Calculated properties

- tetragonal Ba₂CdPb₇ (P4̄m2), at the lattice parameters of Ba₂CdIn₇: DFT-r2SCAN calculated energy gap 0.00 eV
- orthorhombic In₂O₃ (Cmc2₁): GW (G0W0 from HSE06) calculated energy gap 3.45 eV; vs experiment: In2O3 (bixbyite, Ia-3): band gap = 2.7 eV (indirect, from optical absorption, approximate)
- hexagonal WTa₃Te₈ (P6̄m2), 4 GPa: DFT-HSE06 calculated energy gap 0.00 eV
- trigonal Fe₃Co₃Cu₄ (P3m1), at the lattice parameters of Fe₃Co₃Pd₄: DFT-r2SCAN calculated energy gap 0.00 eV
- O3-LiCoO₂: GW (G0W0 from PBE) calculated energy gap 2.05 eV
- triclinic Hf₂Nb₇C₆ (P1): DFT-r2SCAN calculated energy gap 0.00 eV
- monoclinic AgNCO (Cm): DD-r²SCANH calculated energy gap 4.97 eV
- triclinic C₁₆Co₂F₂₄Se₈ (P1̄), at the lattice parameters of C₁₆Co₂F₂₄S₈: PBEsol+DMFT calculated energy gap 0.00 eV
- cubic Sr₂HfFeO₆ (Fm3̄m): WC calculated energy gap 0.00 eV
- monoclinic SrMg₃PbN₄ (Cm), +3% [001] uniaxial strain: DFT-HSE06 calculated energy gap 1.37 eV
- Ru2Ir9Co (P4/mmm): LAK calculated energy gap 0.00 eV
- trigonal Mo₂SnS₆ (P3̄m1): DFT-HSE06 calculated energy gap 0.00 eV
- tetragonal Cd₅SeTe₄ (I4̄m2): CAM-B3LYP calculated energy gap 3.69 eV; vs experiment: Cd5SeTe4 (alloy, F-43m): band gap = 1.43 eV (photoluminescence)
- cubic CdHg₃S₄ (P4̄3m), biaxial ε_∥ = -3%, (110) plane: revTPSS calculated energy gap 0.00 eV
- tetragonal CO₂ (P4₂/mnm): MVS calculated energy gap 7.83 eV
- chalcopyrite CdSnAs₂, biaxial ε_∥ = +0.75%, (110) plane: DFT-HSE06 calculated energy gap 0.26 eV; vs experiment: unstrained CdSnAs2 (chalcopyrite, I-42d): band gap = 0.26 eV
- tetragonal Ag₁₂NiIn₃ (P4/mmm), +1.2% [001] uniaxial strain: DFT-r2SCAN calculated energy gap 0.00 eV
- tetragonal Pb₄ZnS₅ (I4): DFT-r2SCAN calculated energy gap 1.39 eV
- tetragonal Li₈Ag (I4/mmm): MGGAC calculated energy gap 0.00 eV
- PtS (P42/m), +1% biaxial strain in the (100) plane: CAM-B3LYP calculated energy gap 4.01 eV; vs experiment: unstrained PtS (P42/mmc): optical gap = 1.4 eV (at an unstated temperature, by diffuse reflectance)
- trigonal AuIn₂SnBi (P3m1), +3% biaxial (0001) strain at constant perpendicular cell length: DFT-HSE06 calculated energy gap 0.00 eV
- triclinic C₂H₄FNS (P1̄), 2 GPa: r²SCAN+D3(BJ) calculated energy gap 2.86 eV
- monoclinic Nb₃NiO₈ (Cm): DFT-HSE06 calculated energy gap 0.00 eV
- HfTi3MoSe10 (P3m1): DFT-HSE06 calculated energy gap 0.00 eV
- rhombohedral Ca₄As₂BrI (R3̄m): DD-r²SCANH calculated energy gap 2.66 eV
- monoclinic Y₂Cr₂B₃ (C2/m): DFT-r2SCAN calculated energy gap 0.00 eV
- YbPd3B (Pm-3m): HISS calculated energy gap 0.00 eV
- C10H12As2O4 (P-1): HISS+SOC calculated energy gap 5.32 eV
- C4H5BrClN3 (P-1): r²SCAN+D3(BJ) calculated energy gap 2.58 eV
- tetragonal Mg₂ScZn (I4/mmm): DFT-HSE06 calculated energy gap 0.00 eV
- cubic Laves phase ZrCo₂, +1.5% biaxial (001) strain at constant perpendicular cell length: HSE12 calculated energy gap 0.00 eV
- monoclinic Rh₄NiAgAl₆ (C2/m): vdW-DF-cx calculated energy gap 0.00 eV